At the r2SCAN meta-GGA level, orthorhombic Al5Zn2Ca (space group #71) (remark: metallic, and in good metals electrons carry most of the heat) shows a bulk modulus divided by modulus of rigidity of 2.11, a longitudinal wave speed cL of 5.78 km/s, a transverse acoustic velocity of 3.11 km/s, an average sound velocity of 3.47 km/s, a Debye temp. of 393 K and a minimum lattice thermal conductivity of 0.96 W/m-K.
At the r2SCAN meta-GGA level, monoclinic GaZn2Cu6 (space group #12) shows an elastic constant C46 of -4.8 GPa.
At the r2SCAN meta-GGA level, Ni3RhSi2 (space group Pmc21) shows a Rh-site Vzz of -1.50 ×10²¹ V/m² and a ηQ(Rh) of 0.67.
At the r2SCAN meta-GGA level, orthorhombic Ga9Ir4Sc11 (space group #65) shows a resistivity × MFP, worst axis of 48.9 ×10⁻¹⁶ Ω m².
At the r2SCAN meta-GGA level, hexagonal AlPtMg (space group #189) (remark: metallic, and in good metals electrons carry most of the heat) shows a bulk modulus divided by modulus of rigidity of 3.15, a longitudinal wave speed cL of 4.57 km/s, a transverse acoustic velocity of 2.16 km/s, an average sound velocity of 2.43 km/s, a Debye temp. of 283 K and a minimum lattice thermal conductivity of 0.76 W/m-K.
At the r2SCAN meta-GGA level, LaAu4Sb (space group F-43m) shows a solar energy absorption of an opaque layer of 40 %, a luminous transmittance of a 10 nm thick film of 15 % and a mean interband ε″ (800–2500 nm) of 41.
According to r2SCAN meta-GGA, orthorhombic RhAsTe (space group #29) has a Rh-site Vzz of -4.39 ×10²¹ V/m², a ηQ(Rh) of 0.13, an As-site Vzz of 19.7 ×10²¹ V/m², a ηQ(As) of 0.08, an absolute value of the nuclear quadrupole coupling constant of arsenic of 148 MHz and a highest nuclear quadrupole resonance frequency of arsenic of 74.1 MHz.
According to r2SCAN meta-GGA, Mg2Hf4CN (space group P-3m1) has a ⟨V_Bader⟩(Mg) of 9.9 Å3, a ⟨V_Bader⟩(Hf) of 24.0 Å3, a ⟨V_Bader⟩(C) of 14.1 Å3 and a ⟨V_Bader⟩(N) of 12.1 Å3.
According to r2SCAN+rVV10, triclinic C7H24NNaO5S2 (space group #2) has an E_hull of 58 meV atom⁻¹, an E_coh per atom of 3.94 eV atom⁻¹ and a calculated density of 1.34 g/cm³.
At the r2SCAN meta-GGA level, Co3RuS8 (space group R-3) shows an incompressibility of 128 GPa.
At the r2SCAN+U shifted to the HSE06 gap level, triclinic CoZnO3 (space group #2) shows a n (λ = 589 nm, E at 20° to c) of 2.90, an index of refraction at 61° to the b-axis for a wavelength of 589 nm of 3.19 and a refractive index at 589 nm in a direction 23° from the a axis of 3.31.
At the r2SCAN+rVV10 level, monoclinic AuLaS2 (space group #12) shows an elastic constant C44 of 1.2 GPa, an elastic constant C55 of 38.2 GPa, an elastic constant C66 of 22.6 GPa, an elastic constant C15 of 21.8 GPa, an elastic constant C25 of 30.1 GPa and an elastic constant C35 of 42.1 GPa.
According to r2SCAN+rVV10, monoclinic RuTlNa2Cl8 (space group #10) has an E_hull of 40 meV atom⁻¹, an E_coh per atom of 3.11 eV atom⁻¹, a calculated density of 3.64 g/cm³ and a formation energy with SOC of -1.281 eV atom⁻¹.
According to r2SCAN meta-GGA, orthorhombic IrYGe (space group #62) has a partial DOS of Y 4d states at EF per eV and Y atom of 0.34, a partial DOS of Ir 5d states at EF per eV and Ir atom of 0.31, a partial DOS of Ge 4s states at EF per eV and Ge atom of 0.027 and a partial DOS of Ge 4p states at EF per eV and Ge atom of 0.20.
In the lab, RbLiSO4 (P21/c) shows a volume of 15.01 Å³/atom (diffraction). At the r2SCAN meta-GGA level, monoclinic rubidium lithium sulfate (space group #14) shows a V/N of 15.0 A^3/atom.
According to r2SCAN meta-GGA, hexagonal GaAuSc4C2 (space group #187) has an unscreened Drude plasma energy of 3.07 eV, a lowest of the three principal unscreened plasma energies of 0.98 eV, a lowest plasmon energy of 12.57 eV, a solar energy absorption of an opaque layer of 49 %, a luminous transmittance of a 10 nm thick film of 24 % and a width of the energy range where the principal components of Re ε differ in sign of 0.00 eV.